With HSE, we obtain for cubic BeMg3S4 (P-43m) a theoretical lowest direct bandgap of 4.652 eV and a hole conductivity effective mass (directional harmonic mean) of 0.715 m₀.
With r²SCAN, we obtain for tetragonal Nb5Mn4Ru (P4/mmm) (+3% biaxial strain parallel to (001)) an out-of-plane strain normal to (001) of -1.774 %.
With r²SCAN, we obtain for Hf2TaB6 (P6/mmm) a stiffness matrix element C33 of 446.9 GPa, a stiffness matrix element C44 of 256.1 GPa, a νH of 0.171, a longitudinal acoustic velocity (polycrystalline average) of 7.151 km/s, a vt (polycrystal) of 4.503 km/s and an elastic Debye temperature θD of 694.7 K.
With SOGGA, we obtain for BaCdBiF (P4/nmm) (on the lattice of BaMgBiF) a theoretical band gap Eg of 0.19 eV.
Calculations on trigonal InAlPSb (P3m1) with BEEF-vdW yield a compression modulus of 51 GPa.
When C4H10N12O8 (C2/c) at ambient pressure is measured, the volume is 10.27 Å³/atom (296 K, diffraction). Calculations on monoclinic C4H10N12O8 (C2/c) (6 GPa) with r2SCAN+D3(BJ) yield an average volume per atom of 8.0 Å³ per atom.
With HSE, we obtain for LaInTeSe (Pm) (on the lattice of LaAlTeSe) a mean distance to the closest neighbouring atom of 2.851 Å and an average nearest-neighbor distance at the 3-coordinate In site of 2.820 Å.
With rev-vdW-DF2, we obtain for RbAu2PSe4 (I222) (+0.75% biaxial strain in the (001) plane) a hole conductivity effective mass (directional harmonic mean) of 0.744 m₀.
Calculations on monoclinic Sr2AuBiO6 (C2/m) with SCAN yield a theoretical lowest direct bandgap of 2.037 eV.
Calculations on cubic RhSn2 (Fm-3m) with GGA-PBEsol yield an E_f of -0.45 eV/atom.
Calculations on monoclinic Ti2Zr2Se7Te (Pm) with rev-vdW-DF2 yield an average volume per atom of 24.0 Å³ per atom.
With HSE, we obtain for tetragonal CuTa3Nb2Ru6 (P4mm) a density of states within about 0.4 eV of the Fermi energy of 0.320 states/eV per atom.